{"formula": "HfPtSi", "sg": "F4̄3m", "case": "uniaxial strain ε = -2% along [001]", "xc": "SCAN", "volume [Å³/atom]": 18.0, "expt.": "unstrained HfPtSi (Pnma): volume 15.91 Å³/atom (diffraction)"}
{"formula": "Mg₆SnAl", "sg": "P4/mmm", "xc": "PBEsol", "formation energy [eV/atom]": -0.08}
{"formula": "In₃Al₃P₅Bi", "sg": "P3m1", "xc": "PET-MAD-S 1.6 (machine-learned potential)", "volume [Å³/atom]": 24.6}
{"formula": "K₂YBiS₄", "sg": "P2/m", "xc": "HSE06", "calculated band gap [eV]": 2.85}